Benchmark for Nd2MoTe3O12 (Pnma)

### Volume
| source | value | notes |
|---|---|---|
| r²SCAN+rVV10 | 14.72 Å³/atom | calculated |
| expt. | 14.87 Å³/atom | 293 K, diffraction |